| compound | space group | case | theory | remark | result | experimental value |
|---|---|---|---|---|---|---|
| TiCu₂ | #194 | substitutional Zn on the Cu site (Zn_Cu) (site 1 of 2), sublattice concentration 1/24 | r2SCAN meta-GGA | - | substitution energy E_sub -0.33 eV | - |
| monoclinic NaSbS2 | C2/c | (001) surface, 11.3 Å film | HSE06 hybrid DFT | - | theoretical VBM–CBM gap 1.52 eV | bulk NaSbS2 (monoclinic, C2/c): band gap 1.73 eV (powder, 300 K, UV-Vis diffuse reflectance) |
| Ba₄Cu₃Zn | #25 | - | r2SCAN meta-GGA | doubtful: it relaxed to a cell whose proportions differ from the given one's by over 8% | theoretical VBM–CBM gap 0.00 eV | - |
| PbRu₂O₆ | #162 | (101̄1) slab, 13.4 Å thick film | r2SCAN meta-GGA | - | workfunction 5.77 eV | - |
| NiGaO₃ | #148 | (100) slab, 8.2 Å thick film | HSE03 | doubtful: it includes the strain energy of another functional's geometry | E_surf 1.31 J/m² | - |
| Hf₄CN₃ | #164 | (101̄0) slab, 5.5 Å thick film | HSE06 hybrid DFT | - | workfunction 3.62 eV | - |
| Cu₂HfS₃ | #11 | - | r2SCAN meta-GGA | - | mean shortest distance from S to any other atom 2.268 angstrom | - |
| β′-MoO3 | P21/c | Al substituting for Mo (site 2 of 2), 1 in 8 | HSE06 hybrid DFT | - | theoretical width of the largest electronic gap close to E_F 2.526 eV; theoretical energy gap between occupied and unoccupied states 2.526 eV; total spin magnetic moment of the cell 3 μ_B; highest spin magnetic moment among all atomic sites 0.871 μ_B | undoped MoO3 (orthorhombic alpha-MoO3, Pnma): band gap 3.2 eV |